Calculated properties

Within vdW-DF-cx, a neutral native carbon interstitial ($\mathrm{C_{i}}$) in CHf$_{5}$N$_{7}$Nb$_{3}$ in Pm, #6 (relative to the pure elements, supercell of 32 atoms) (remark: doubtful: it includes the strain energy of another functional's geometry) is found to have a defect formation enthalpy ΔH$_{f}$ of 4.78 eV.
In experiments on undoped CuCNS (P63mc), the band gap is 3.6 eV. Within DD-PBE0, Te substituting for Cu in CuCNS in P63mc (1 in 8) is found to have a computed largest energy gap near the Fermi level of 1.389 eV, a computed gap between the highest occupied and lowest unoccupied levels of 1.252 eV, a net spin magnetization integrated over the cell of 1 Bohr magnetons and a maximum local spin moment of 0.495 Bohr magnetons.
Within HISS, Nb2BiCsO7 in Pmc21 is found to have a computed largest energy gap near the Fermi level of 4.629 eV and a computed gap between the highest occupied and lowest unoccupied levels of 4.629 eV.
The (110) surface of La5AgZn4 in P4/mmm (5.3 Å film) was studied in HSE12s (remark: doubtful: the cells may differ in a second way, such as a distortion that only some of them made, so their differences needn't come from the stated change), where its average DOS within approximately ±0.2 eV of the Fermi level equals 1.226 states/eV per atom.